DFT results

At the DFT (PBEsol) level, ordered Sn0.5Ge0.5 (R3m) shows a ΔEf of 0.1 eV per atom.

At the PBE+U level, Ag2FeAlF7 (Imma) shows a ΔEf of -2.6 eV per atom.

At the DFT (PBE) level, GePb2C2 (R3m) (remark: doubtful: it includes the strain energy of another functional's geometry) shows a ΔEf of 1.0 eV per atom.

At the DFT (r2SCAN) level, Pb2YNbO6 (Fm-3m) shows a ΔEf of -2.5 eV per atom.

At the DFT-LDA level, TiZr2N3 (P-3m1) shows a ΔEf of -2.2 eV per atom.

According to MACE-MPA-0 (machine-learned potential), CSi3O8 (R3m) has a ΔEf of -2.3 eV per atom.

At the MS2 level, La2YAlO6 (Pm) (remark: doubtful: it includes the strain energy of another functional's geometry) shows a ΔEf of -3.4 eV per atom.

According to SevenNet-l3i5 (machine-learned potential), ordered In0.5Ga0.5Se0.5Te0.5 (P-6m2) (remark: doubtful: it includes the strain energy of another functional's geometry) has a ΔEf of -0.4 eV per atom.

According to PET-OMAD-S (machine-learned potential), BiNb2PS4 (P-3m1) has a ΔEf of -0.8 eV per atom.

At the DFT (PBEsol) level, La2Au4GaSb (R-3m) shows a ΔEf of -0.7 eV per atom.

According to DFT (PBE), Zr2V12GaPb11 (P-6m2) has a ΔEf of 0.1 eV per atom.

At the DFT (PBEsol) level, a nanosheet of Sn2SiTe4Se2 shows a ΔEf of -0.1 eV per atom.

At the PET-OMat-S+D3(BJ) (machine-learned potential) level, InGaSe2 (R3m) shows a ΔEf of -0.5 eV per atom.

According to optB88-vdW, Au3Sb (P-6m2) (remark: doubtful: it includes the strain energy of another functional's geometry) has a ΔEf of 0.2 eV per atom.

According to SevenNet-l3i5 (machine-learned potential), LaAl2BO6 (R32) has a ΔEf of -2.6 eV per atom.

At the PW91 level, VPtSe2Te2 (P2/m) (remark: doubtful: it includes the strain energy of another functional's geometry) shows a ΔEf of -0.4 eV per atom.

According to MACE-MPA-0 (machine-learned potential), RbScNiN2 (P-4m2) has a ΔEf of -0.5 eV per atom.

At the PBE+D3(BJ) level, Zr2S3Se (P-6m2) shows a ΔEf of -1.4 eV per atom.

At the DFT (PBE) level, a nanosheet of ReSSe shows a ΔEf of -0.2 eV per atom.

According to PET-OMAD-S (machine-learned potential), WMo5 (P2/m) has a ΔEf of 0.0 eV per atom.

According to PBE+U, Fe3Tl3Ge2O7 (P-1) has a ΔEf of -1.3 eV per atom.

At the WC level, YReRu2Si2 (Cmmm) (remark: doubtful: it includes the strain energy of another functional's geometry) shows a ΔEf of -0.5 eV per atom.

According to PET-MAD-S 1.6 (machine-learned potential), MgZn2PAs (P3m1) has a ΔEf of -0.4 eV per atom.

At the DFT (PBEsol) level, TiC (P63mc) shows a ΔEf of -0.5 eV per atom. Experimentally, TiC (Fm-3m) has a formation enthalpy of -184 kJ/mol.